Computed values

When O$_{3}$Sc$_{2}$ in R3m is calculated with GGA-PBEsol, the lowest optical phonon at the zone centre (negative if imaginary) is 137.3 cm⁻¹, the mean electronic relative permittivity is 4.726, the long-wavelength refractive index (mean over directions) is 2.174 and the birefringence (extraordinary less ordinary index) is -0.062. Experimentally, O3Sc2 (Ia-3) has an electronic permittivity of 4 (square of refractive index) and a refractive index of 1.9943 (single crystal, at 589.3 nm, small-prism refractometry).
When Cd$_{2}$STe$_{3}$Zn$_{2}$ in Pm is calculated with PET-OMAD-S (machine-learned potential), the volume is 28.6 Å³/atom.